Calculated properties

C6H2F4 (P21/c) (at 8 GPa) was studied in r²SCAN+D3(BJ), where its lattice constant a equals 4.103 Å, its lattice constant b equals 9.127 Å, its lattice constant c equals 5.520 Å, its density equals 2.475 g/cm³, its mean distance to the nearest neighbour equals 1.248 Å and its shortest distance from F to its first shell of neighbours equals 1.336 Å. In experiments on C6H2F4 (P21/c), a = 4.472, b = 10.285, c = 6.342 Å (single crystal, 135 K, single-crystal diffraction, on the paper's own axes).

BiOF (R-3m) (on the lattice of HoOF) was studied in r2SCAN, where its bulk modulus equals 233 GPa.

Within HSE06, UZn2Ge2 (I4/mmm) is found to have a net moment of 0.47 μB/atom.

Within rev-vdW-DF2, Ge2ZnO2Cl2 (C2/m) is found to have an energy of formation of -1.27 eV/atom.

layered perovskite Sr2Nb2O7 (Cmc2_1) was studied in GW (G0W0@r²SCAN), where its calculated band gap equals 4.38 eV. Experimentally, it has a band gap of 3.9 eV (layered perovskite).

Within HSE06, anti-Ruddlesden–Popper Ca4Bi2O is found to have a calculated smallest direct gap of 1.813 eV.

trigonal NbZr3Se5Te3 (P3m1) (at the lattice parameters of NbMo3Se5Te3) was studied in HSE06+D3(BJ), where its calculated band gap equals 0.00 eV.

monoclinic NaCrO2 (C2/m) was studied in r2SCAN, where its net moment equals 0.00 μB/atom.

Within SOGGA, Co3GaC (Pm-3m) is found to have a volume of 9.9 Å³/atom.

hexagonal FeNi5 (P-62m) was studied in r2SCAN, where its transverse speed of sound in a polycrystal equals 3.146 km/s and its elastic Debye temperature equals 475.6 K.

rhombohedral YGe3O6H3 (R3m) (at the lattice parameters of ScGe3O6H3) was studied in mBJ, where its calculated smallest direct gap equals 3.139 eV.

Within PBEsol, cubic LiZrIrSn (F-43m) is found to have an elastic constant C44 of 105.2 GPa, a Poisson's ratio (Hill average) of 0.279, a longitudinal speed of sound in a polycrystal of 5.005 km/s, a transverse speed of sound in a polycrystal of 2.770 km/s and an elastic Debye temperature of 360.8 K.

Within SCAN+rVV10, orthorhombic Ti2Ag3 (Cmcm) is found to have a density of states within about 0.2 eV of the Fermi level of 0.519 states/eV per atom, a spin polarisation near the Fermi level of 2.65 % and a largest spin moment on one atom of 0.892 μB.

cubic BaCaHf2O6 (Fm-3m) (at the lattice parameters of BaSrHf2O6) was studied in DD-PBE0, where its calculated smallest direct gap equals 5.782 eV.

monoclinic BaYBS4 (C2/m) was studied in PBEsol, where its calculated smallest direct gap equals 1.478 eV.

Within rev-vdW-DF2, orthorhombic TaReTe4 (Pmma) is found to have an onset of strong absorption (10 per μm) of 1.063 eV, a reflectance at 589 nm of 43.93 %, a refractive index at 589 nm of 4.439, an extinction coefficient at 589 nm of 1.444, a refractive index at 193 nm of 1.554 and an extinction coefficient at 193 nm of 2.120.

Within r2SCAN, orthorhombic CaCuO2 (Cmmm) (+1.5% axial strain in the [001] direction) is found to have a volume of 11.8 Å³/atom.

Within HSE06, monoclinic HgSb2SeSCl2 (Cm) is found to have a calculated smallest direct gap of 1.236 eV and a median energy of the optical transitions of 3.949 eV.

trigonal W2VS5Te (P3m1) was studied in rVV10, where its net moment equals 0.09 μB/atom.

hexagonal BaFe4O7 (P6_3/m) was studied in PBEsol (remark: not the ground state; doubtful), where its volume equals 12.1 Å³/atom. When BaFe4O7 (P63/m) is measured, the volume is 13.27 Å³/atom (diffraction).

Within HSE06, rhombohedral Rb5LiSbAs (R3m) is found to have an energy of formation of -0.41 eV/atom.

Within PET-OMat-S (machine-learned potential), 2H-CuAlO2 (+0.8% axial strain in the [11-20] direction) is found to have a volume of 10.3 Å³/atom. In experiments on unstrained CuAlO2 (P63/mmc), the volume is 9.99 Å³/atom (diffraction).

hexagonal GdHgGa (P6_3/mmc) (+2% strain along [1-100], no Poisson relaxation) was studied in PET-OMat-S (machine-learned potential), where its energy relative to the unstrained cell equals 3.480 meV/atom and its uniaxial stress, positive in tension equals 2.237 GPa.

cubic V2Ti2O7 (Fd-3m) was studied in BLYP, where its largest spin moment on one atom equals 1.922 μB.

Within PBEsol, monoclinic AgAlSe2O8 (C2/m) (P = 4 GPa) is found to have a mean electron mass of 0.45 m_e.

Within PBEsol, NbCr6Mo (P4/mmm) is found to have a density of states within about 0.2 eV of the Fermi level of 0.552 states/eV per atom.

Within optB88-vdW, orthorhombic MgLa2Co2 (Cmmm) (spin-unpolarized) is found to have a density of states within about 0.4 eV of the Fermi level of 1.283 states/eV per atom.

tetragonal LuAlH4F2 (I4/mmm) was studied in PBEsol, where its mean electron mass equals 0.72 m_e.

Within LDA, hexagonal V2CO (P6_3/mmc) is found to have a volume of 8.8 Å³/atom.

trigonal In3AlNAs3 (P3m1) was studied in GFN1-xTB (tight binding), where its volume equals 22.7 Å³/atom.

orthorhombic Ge4SeTe3 (Pmc2_1) (under biaxial strain of +1.5% in the (001) plane) was studied in HSE03, where its calculated band gap equals 0.71 eV.

orthorhombic Cd3HgS4 (Amm2) (under biaxial strain of -1.5% in the (010) plane) was studied in LDA, where its mean electron mass equals 0.10 m_e.